First-principles data

We ran rev-vdW-DF2 on PtSnTiSe6 [R3] (at 1 GPa) and found that its average volume per atom is 23 Å3/atom.

When Sn2Ir2Mg [Pmmn] is calculated with HSE12s, the computed electronic band gap is 0.0 eV.

We ran r2SCAN meta-GGA on In2O3 [C2/m] (-3% biaxial strain in the (001) plane) (remark: doubtful) and found that its directional harmonic mean hole mass ⟨1/mh*⟩⁻¹ is 1.891 m_e.

We ran DFT-LDA on Al3PAs2 [I-4m2] and found that its average volume per atom is 22 Å3/atom.

When 33R-SiC (at 8 GPa) is calculated with GFN1-xTB (tight binding), the electron effective mass is 0.57 m_e. As measured, SiC (α, wurtzite, P63mc) at ambient pressure has an electron mass of 0.6 m_e.

When SnLi4SiS6 [P1] (+3% uniaxial strain along [100]) is calculated with PET-OMAD-S (machine-learned potential), the average volume per atom is 21 Å3/atom.

We ran DFT (PBEsol) on HgInPd10Se2 [I4/mmm] (+2% biaxial strain in the (001) plane, other dimensions held) and found that its near-Fermi-level density of states (DOS, window half-width ≈ 0.4 eV) is 0.392 states/eV per atom, its E(ε) − E(0) is 12.79 meV/atom and its mean in-plane stress (negative in compression) is 6.115 GPa.

When Ti3STe5 [P3m1] (+1% biaxial strain in the (0001) plane) is calculated with rev-vdW-DF2, the average volume per atom is 26 Å3/atom.

When Hf4NiPd7Pb4 [P-43m] is calculated with MGGAC, the near-Fermi-level density of states (DOS, window half-width ≈ 0.4 eV) is 0.394 states/eV per atom.

When SnGe2SiO8 [Cmmm] (-0.8% uniaxial strain along [010]) is calculated with rigid-ion Morse (force field), the average volume per atom is 10 Å3/atom.

When VNbBr6 [Fm-3m] is calculated with PET-OMat-S (machine-learned potential), the average volume per atom is 35 Å3/atom.

We ran OFR2 on SnHf2Mg2O8 [C2/m] (remark: doubtful) and found that its directional harmonic mean hole mass ⟨1/mh*⟩⁻¹ is 2.333 m_e.

When HgCoC4N4Se4 [I-4] (-1.6% biaxial strain in the (001) plane) is calculated with r2SCAN meta-GGA (remark: doubtful: it relaxed to a cell whose proportions differ from the given one's by over 8%), the total magnetic moment per atom is 0.2 μB/atom.

We ran DFT (PBEsol) on Ni4MnGe6 [I-42m] (remark: without LO-TO splitting) and found that its top zone-centre optical mode is 314 cm⁻¹.

When Cu2B2S2TeSe [C2] is calculated with DD-RSH-CAM+SOC, the computed electronic band gap is 2.3 eV.

When Al2B2P3Sb [P3m1] is calculated with r²SCAN+SOC, the ΔHf is -0.1 eV atom⁻¹.

We ran DFT-LDA on Mo8W2Ta [C2/m] (remark: doubtful: it includes the strain energy of another functional's geometry) and found that its ΔHf is 0.0 eV atom⁻¹.

When thortveitite-type In2Ge2O7 [C2/m] (+3% shear strain between [001] and [010]) is calculated with r²SCAN-L, the electron effective mass is 0.25 m_e.

We ran DFT (PBEsol) on ScZrP2 [P4/mmm] and found that its near-Fermi-level density of states (DOS, window half-width ≈ 0.2 eV) is 0.340 states/eV per atom and its mean magnitude of the group velocity on the Fermi surface is 7.018 10⁵ m/s.

When In2AgLiSe4 [I-4] (+2% biaxial strain in the (100) plane) is calculated with PET-MAD-S 1.6 (machine-learned potential), the average volume per atom is 27 Å3/atom.

We ran DFT (PBEsol) on CdCu2SiS4 [Aem2] and found that its average volume per atom is 19 Å3/atom. Measurements on CdCu2SiS4 (Pmn21) find a volume of 19.24 Å³/atom (diffraction).

When chalcopyrite CuBSe2 (at 3 GPa) is calculated with HSE06 hybrid DFT, the computed direct band gap is 2.328 eV and the directional harmonic mean hole mass ⟨1/mh*⟩⁻¹ is 0.381 m_e.

We ran DFT (PBEsol) on Sn2CdMgO4 [Cmmm] and found that its ΔHf is -1.3 eV atom⁻¹.

When SnReTeS2Se [Cm] is calculated with optB88-vdW, the computed electronic band gap is 0.0 eV.

When Cd5TiSc4 [P4/mmm] is calculated with DFT (PBEsol), the lattice parameter along the a axis is 3.451 Å, the c lattice constant is 17.23 Å, the mass density is 6.392 g/cm³, the mean NN distance is 2.975 Å, the distance from cadmium to the closest atom in its first coordination shell is 2.897 Å and the longest Cd–neighbour distance in the first coordination sphere is 3.514 Å.

We ran PBEsol+DMFT on Nd2MnReGa2 [P-4m2] and found that its maximum dynamically screened moment of a d shell in the paramagnetic state is 3.129 μ_B and its maximum instantaneous local moment of a d shell is 3.375 μ_B.

We ran DFT-LDA on Li2AgF3 [P-3m1] (at 6 GPa) and found that its median energy of optical excitations is 7.786 eV.

When Nb11Ta [Immm] (+1% biaxial strain in the (010) plane) is calculated with r2SCAN meta-GGA, the lattice parameter along the a axis is 4.708 Å, the lattice constant b is 9.246 Å, the c lattice constant is 9.969 Å, the mass density is 9.206 g/cm³, the mean NN distance is 2.836 Å and the distance from niobium to the closest atom in its first coordination shell is 2.828 Å.

When L12 Cu3Pd [Pm-3m] is calculated with PET-OMat-S (machine-learned potential), the average volume per atom is 13 Å3/atom. When it is measured, the volume is 12.56 Å³/atom (diffraction).

When wurtz-kesterite ZnAg2SiS4 (+1% uniaxial strain along [001]) is calculated with r²SCAN-L, the computed direct band gap is 2.096 eV. Measurements on unstrained ZnAg2SiS4 (Pc) find an optical gap of 3.28 eV (at an unstated temperature, by diffuse reflectance spectroscopy).

We ran HSE06 hybrid DFT on GaAl6P4As3 [R3m] and found that its computed direct band gap is 2.680 eV.

When AuIrS4 [P2/m] (+1.5% biaxial strain in the (001) plane) is calculated with HSE06 hybrid DFT, the electron effective mass is 0.50 m_e.